We ran DFT-r2SCAN on Cl incorporated on the O sublattice (site 1 of 3) in orthorhombic O5Ta2 (Cmmm) (10% Cl substitution) and found that its lattice constant a is 3.808 Å, its lattice constant b is 12.94 Å, its lattice constant c is 4.224 Å, its mean distance from the doped site to its 2 nearest neighbours is 2.409 Å and its change in volume per atom is 7.220 %.
When the tetragonal Ag3Mg (1 0 0) surface (I4/mmm) (6.1 Å thick) is calculated with DFT-PBE (remark: doubtful), the density of states within about 0.2 eV of the Fermi level is 0.317 states/eV per atom.
We ran r²SCAN+rVV10 on the neutral Sn vacancy in cubic antiperovskite Ca3OSn (35-atom cell, μi = μi(pure element)) and found that its formation energy is 4.74 eV.
We ran PET-MAD-S 1.6 (machine-learned potential) on orthorhombic Na9PSb2 (Immm) and found that its shear modulus (Hill average) is 15.27 GPa, its Young's modulus (Hill average) is 37.26 GPa, its highest zone-centre vibration of the computed cell is 238.2 cm⁻¹, its energy of mixing from Na3P and Na3Sb in the Fm-3m structure is 1.139 meV/atom, its Poisson's ratio (Hill average) is 0.220 and its longitudinal speed of sound in a polycrystal is 3.937 km/s.
When the monoclinic BiSbSeTe2 (0 1 0) surface (Cm) (4.3 Å thick) is calculated with DFT-PBEsol, the electron affinity is 3.65 eV.
We ran r²SCAN+rVV10 on the neutral Ru vacancy in orthorhombic B2Ru (24-atom simulation cell, Ru-rich chemical potentials) (remark: doubtful: it includes the strain energy of another functional's geometry) and found that its formation energy is 4.35 eV.
We ran DFT-PBEsol on the rhombohedral AlBiInP (11-20) surface (R3m) (4.3 Å thick) and found that its electron affinity is 3.59 eV.
When a sheet of ZnPTe3 (C2/m) (1 layer) is calculated with PBE+D3(BJ), the electron affinity is 4.24 eV.
When bulk SeSn (orthorhombic layered Pmcn, Pnma) is measured, the smallest direct gap is 1.05 eV (300 K, polarised white-light reflection/transmission). When a 2D sheet of α-SeSn (N = 2 layers) is calculated with HSE06@PBE, the theoretical smallest direct gap is 1.454 eV.
We ran HSE06@PBE on the monoclinic CdPb3Te4 (1 0 0) surface (C2/m) (7.3 Å thick) and found that its ionization energy is 4.48 eV.
When a neutral Sc-on-Li antisite in LiCoSc2 (Fm-3m) (32-atom cell) is calculated with DFT-r2SCAN, the mean outward shift of the defect site's first shell of neighbours is 0.097 Å and the largest shift of a host atom is 0.097 Å.
We ran DFT-r2SCAN on LaBC (I4mm) and found that its lattice constant a is 4.066 Å, its lattice constant c is 6.899 Å, its density is 4.709 g/cm³, its mean distance to the nearest neighbour is 1.801 Å and its shortest distance between two atoms is 1.384 Å.